Simulation summary

| crystal | symmetry | method | atomic volume [Å^3/atom] | observed |
|---|---|---|---|---|
| B2 TiPt | Pm-3m | DFT (PBE) | 16.1 | volume = 16.26 Å³/atom (diffraction) |
| Ti2Co3Si | P63/mmc | DFT (r2SCAN) | 12.1 | - |
| W$_{2}$OsB$_{2}$ | Pnnm | DFT (r2SCAN) | 11.2 | - |
| K3CuTe2O9 | Cmcm | DFT (r2SCAN) | 13.2 | - |
| Cs$_{2}$Zn$_{3}$N$_{2}$S | P$\bar{1}$ | DFT (r2SCAN) | 25.2 | - |
| tondiite (Cu$_{3}$Mg(OH)$_{6}$Cl$_{2}$) | - | r²SCAN+rVV10 | 10.3 | Cu3Mg(OH)6Cl2 (P-3m1): volume = 10.88 Å³/atom (293 K, diffraction) |
| UIr$_{3}$Si$_{2}$ | P6/mmm | DFT (PBE) | 16.4 | - |
| Ba$_{2}$Ge$_{5}$S$_{12}$ | P1 | r²SCAN+rVV10 | 24.4 | - |